| compound | space group | case | experiment | theory | result |
|---|---|---|---|---|---|
| C2 Mo2 Ti1 Zn1 | P6₃/mmc | - | - | r²SCAN | incompressibility 222 GPa |
| TiNbRu2 | P4/mmm | - | - | GGA-PBEsol | cell volume per atom 15 Å³ per atom |
| Sb2 Zn1 | P4₁2₁2 | - | - | r²SCAN | incompressibility 44 GPa |
| Nb6 Pb1 Pt1 | Pm3̄ | - | - | r²SCAN | shear modulus G 61 GPa; elastic modulus (E) 164 GPa |
| Pr2GaAl2Ge | Pmm2 | - | - | anisotropic Eliashberg theory in r2SCAN | anisotropic Eliashberg T_c (r2SCAN) 0.2 K |
| O4 Ti3 | Cmc2₁ | - | - | r2SCAN+U | shear modulus G 87 GPa; elastic modulus (E) 225 GPa |
| Al7 Cu24 Mg1 S32 | Cmm2 | - | - | r²SCAN | lowest of the three principal plasma energies 2.32 eV; principal plasma energy ratio ħω_p,mid/ħω_p,max 0.81; solar-weighted absorptance of a planar surface 49 %; T_vis (daylight, 200 nm thick film) 25 %; quasi-static Q_LSPR (−ε_1/ε_2) at 555 nm 0.00; R at 555 nm 3 % |
| Mo1 S2 Tl1 | P6₃/mmc | - | - | rev-vdW-DF2 | formation energy from the elements -0.7 eV atom⁻¹ |
| γ-SnF2 | P41212 | - | - | r2SCAN+rVV10, calibrated | isomer shift δ(¹¹⁹Sn) 3.55 mm/s |
| Be1 Mg2 Se2 Te1 | Imm2 | temperature: 300 | - | Boltzmann equation in PET-MAD, on a structure that the potential relaxed and DFT didn't | average lattice thermal conductivity at 300 K from the Boltzmann transport equation with a machine-learned potential 18.90 W/mK; maximum directional lattice thermal conductivity κ_lat at T = 300 K (BTE with MLIP force constants) 22.24 W/mK; lowest directional lattice thermal conductivity at 300 K from the Boltzmann transport equation with a machine-learning interatomic potential 17.18 W/mK; lattice thermal conductivity anisotropy ratio κ_max/κ_min at 300 K (BTE, machine-learned potential) 1.29; κ_L,avg (300 K, isotopically pure, BTE, MLIP) 20.80 W/mK; average fractional linewidth Γ/ω at T = 300 K from the phonon BTE with an ML potential 0.60 % |
| B6 C6 Ca1 Na3 | P312 | - | - | r²SCAN | cell volume per atom 10 Å³ per atom |
| Sc2MgB6 | Pmma | - | - | r²SCAN | magnetic moment per atom 0.0 μ_B/atom |
| RuRh3In4 | Im-3m | - | - | r2SCAN+rVV10 | magnetic moment per atom 0.0 μ_B/atom |
| Fe1 N2 Pr1 | Cmcm | - | - | r²SCAN | formation energy from the elements -0.9 eV atom⁻¹ |
| Be2 Mg1 Si2 | P3̄m1 | - | - | r2SCAN+rVV10 | shear modulus G 33 GPa; elastic modulus (E) 86 GPa |
| murdochite-type Ni₆MnO₈ | Fm3̄m | - | volume = 9.60 Å³/atom (diffraction) | r2SCAN+U+rVV10 | cell volume per atom 10 Å³ per atom |